Simulation summary

Compound	Space group	System	experiment	Functional	Remark	Result
Ni$_{2}$RhS$_{4}$	Imma, #74	-	-	r2SCAN+rVV10	-	computed band-gap energy 0.00 eV
popovite (As$_{2}$Cu$_{5}$O$_{10}$)	-	temperature: 300	-	Boltzmann equation in r2SCAN+U	without scattering by spins	average lattice thermal conductivity at room temperature from the Boltzmann transport equation with r2SCAN+U 2.43 W m-1 K-1; lattice thermal conductivity κ$_{l}$ along the lowest-conductivity direction, calculated with r²SCAN+U at room temperature 1.57 W m-1 K-1; κ$_{L}$,max/κ$_{L}$,min (r2SCAN+U, 300 K) 2.34
orthorhombic CeO$_{3}$Sr	-	-	-	HSE	-	computed E$_{g}$^dir 4.25 eV
ClSb$_{2}$Te (0001)	R$\bar{3}$m, #166	-	-	r2SCAN+rVV10	-	surface energy γ 0.14 J/m^2
Co$_{3}$Sb$_{8}$Th$_{4}$	P$\bar{4}$m2, #115	-	-	Meep, on r2SCAN+rVV10	-	extinction ratio of the wire grid at 193 nm 19.1 dB; pass-axis transmittance of the wire grid at 193 nm 30 %
Bi$_{4}$STe$_{5}$	Cm, #8	-	-	r²SCAN	-	electronic contribution to the dielectric constant 21.11
WAlB	Cmcm	(111) surface	-	r²SCAN	-	surface energy γ 2.17 J/m^2
Bi$_{3}$Ca$_{3}$Gd$_{2}$	P6$_{3}$/mcm, #193	-	-	r²SCAN	-	computed band-gap energy 0.00 eV
schafarzikite (FeO$_{4}$Sb$_{2}$)	-	-	highest zone-centre phonon = 709 cm⁻¹ (polarised Raman)	harmonic phonons in HSE06 (with PBEsol+U's Born charges)	-	ω$_{max}$(Γ) (HSE06, no LO-TO splitting) 748 cm^-1; minimum phonon frequency ω$_{min}$ from the HSE06 hybrid functional (negative if imaginary, otherwise 0) -110 cm^-1; HSE06 frequency of the softest zone-centre optic mode (negative when imaginary) -110 cm^-1; HSE06 frequency of the lowest cell-doubling zone-boundary mode (imaginary modes shown as negative) -106 cm^-1; upper limit of the phonon spectrum calculated with HSE06 748 cm^-1
AgLuSn	P$\bar{6}$2m, #189	-	-	r²SCAN	-	bulk modulus K 84 GPa
LiGdO2	Pnma	-	-	r²SCAN	-	net magnetic moment μ 0.00 μB per atom
AsBiCoO$_{5}$	P$\bar{1}$, #2	-	-	r2SCAN+U	-	mean atomic volume 13.4 Å3/atom
BaNbO$_{6}$SrZr	F$\bar{4}$3m, #216	-	-	r2SCAN, from the Fermi surface	-	direction-averaged plasma frequency 3.46 eV
CuSi$_{4}$Ti$_{2}$	Cmcm, #63	-	-	r²SCAN	-	E$_{f}$ -0.49 eV atom⁻¹
phenacite-type Ge$_{3}$N$_{4}$	-	-	-	Boltzmann equation in r2SCAN	-	coherence fraction κ$_{C}$/(κ$_{P}$ + κ$_{C}$) at room temperature from r2SCAN BTE calculations 0.00 %; κ$_{ph}$ anisotropy ratio (max/min, 300 K, r2SCAN-BTE) 2.68; κ$_{lat}$ along the lowest-conductivity axis (T = 300 K, BTE, r²SCAN) 38.96 W m-1 K-1; average frequency-normalised phonon broadening at room temperature at the r2SCAN level 0.2 %; lattice thermal conductivity (κ$_{xx}$ + κ$_{yy}$ + κ$_{zz}$)/3 at room temperature in r2SCAN 60.74 W m-1 K-1
ClNNd$_{2}$	P6$_{3}$/mmc, #194	-	-	r²SCAN	-	phonon-limited resistivity at room temperature along the most conductive direction (r2SCAN) 24.17 μΩ·cm
BaO$_{9}$V$_{4}$	P2/c, #13	-	-	r2SCAN+U with the gap of HSE06, with independent particles	-	thin-film extinction coefficient (k) at λ = 193 nm 0.89; n$_{film}$(193 nm) 2.57
InSe	I4/mmm	-	-	r2SCAN+rVV10	-	visible light transmittance of a film 10 nm thick 21 %; LSPR quality factor −ε′/ε″ (λ = 633 nm) 0.00; optical reflectivity at a wavelength of 633 nm 46 %; polarization contrast in reflectance at 633 nm 9 points
AgAsPtS$_{2}$ (150)	Cmc2$_{1}$, #36	-	-	r2SCAN+rVV10	-	surface energy γ 0.88 J/m^2
AuCaP (10$\bar{1}$3)	P6$_{3}$/mmc, #194	-	-	GGA-PBEsol	-	surface energy γ 0.89 J/m^2
orthorhombic FeHoO$_{3}$	-	-	-	r²SCAN	-	mean free path above which phonons carry half of the heat at room temperature (Boltzmann transport, r²SCAN) 41.3 nm; four-phonon contribution to the total scattering rate of heat-carrying phonons at room temperature (BTE, r2SCAN) 10.6 %
Al$_{2}$Ca$_{3}$Ge$_{2}$	Immm, #71	-	-	r²SCAN	-	RMS Fermi velocity v$_{F}$,rms 5.18 10⁵ m/s; a-axis plasma frequency 3.16 eV; plasma energy along the b direction 3.10 eV; c-axis plasma energy ħω_p 0.93 eV
AgInS$_{4}$Sn	Imma, #74	-	-	r²SCAN	-	bulk modulus K 71 GPa
BaBi$_{3}$K$_{2}$O$_{9}$	P$\bar{3}$m1, #164	-	-	r2SCAN+rVV10	-	bulk modulus K 126 GPa